DFT results

PBEsol run on RbErS2 (P63/mmc), on the lattice of CsErS2 finished: mean distance to the nearest neighbour = 2.908 Å, mean distance from the Rb site to its 6 nearest neighbours = 3.390 Å
r2SCAN run on LaPdGa2Si (I4mm) finished: energy of formation = -0.80 eV per atom
HSE06+BSE run on GeHBr3 (P63, No. 173) finished: binding energy of the lowest direct exciton = 1.730 eV, energy of the lowest bright exciton = 3.256 eV, refractive index at 589 nm with excitons = 1.940
rVV10 run on CHN5O3 (Cc, No. 9), uniaxially strained by -1.6% along [001] finished: volume = 10.9 Å³ per atom [lab value: unstrained CHN5O3 (Cc): volume 11.22 Å³/atom (173 K, diffraction)]
r2SCAN-L run on Mg2RuCu (P4/mmm), +2% biaxial strain in the (110) plane finished: volume = 15.3 Å³ per atom
PBEsol+DMFT run on Co6SiSb (P4/mmm, No. 123), uniaxially strained by -0.75% along [001] finished: theoretical band gap = 0.00 eV
HSE06 run on NiPd4Co3 (Pmm2, No. 25), uniaxially strained by -0.5% along [010] finished: theoretical band gap = 0.00 eV
PET-MAD-S 1.6+D3(BJ) (machine-learned potential) run on ZrSnS2Se2 (P3m1) finished: volume = 24.3 Å³ per atom